Simulation summary

- tungsten disulphide (WS2) [P-6m2], under 3 GPa: LDA harmonic average of the effective mass of holes over crystal directions 0.834 mₑ [observed: WS2 (single layer, P63/mmc): hole mass = 0.4 m_e (monolayer, film, 110 K, ARPES)]
- C7H8S [P21], +3.6% (010) biaxial strain: EV93 (remark: doubtful) harmonic average of the effective mass of holes over crystal directions 5.799 mₑ
- CaLa2PbO6 [R-3]: PBEsol harmonic average of the effective mass of holes over crystal directions 1.261 mₑ, median energy of optical transitions 7.129 eV
- sulphur (S) [Cmcm], under 1.5 GPa: HSE06+D3 (remark: doubtful) harmonic average of the effective mass of holes over crystal directions 0.695 mₑ
- C4Br4S3 [P-1], under 2 GPa: r2SCAN+D3(BJ) harmonic average of the effective mass of holes over crystal directions 2.572 mₑ
- C5FeO5 [C2/c], under 4 GPa: HSE06+D3 (remark: doubtful) harmonic average of the effective mass of holes over crystal directions 4.928 mₑ
- ferroelectric lithium tantalate: PBEsol (remark: doubtful) harmonic average of the effective mass of holes over crystal directions 3.048 mₑ
- Sc6WO12 (scandium tungsten oxide) [R-3], +2.4% (0001) biaxial strain: r²SCAN (remark: doubtful) harmonic average of the effective mass of holes over crystal directions 1.064 mₑ
- GaAl7P2As6 [Pm], +2% biaxial strain in the (100) plane, other dimensions held: PBEsol harmonic average of the effective mass of holes over crystal directions 0.236 mₑ, energy relative to the unstrained structure 9.301 meV atom⁻¹, average in-plane stress (tensile positive) 3.258 GPa
- CSe2 [Pa-3]: vdW-DF2 harmonic average of the effective mass of holes over crystal directions 1.387 mₑ
- molybdenum diselenide (MoSe2) [P-6m2], under 4 GPa: rev-vdW-DF2 harmonic average of the effective mass of holes over crystal directions 0.959 mₑ [observed: MoSe2 (phase not stated): hole mass = 0.67 m_e (monolayer, spin-resolved, lighter of two spin-split valence bands)]
- C10H12O8 [P-1], under 4 GPa: rVV10 (remark: doubtful: the cell isn't fully relaxed) harmonic average of the effective mass of holes over crystal directions 3.518 mₑ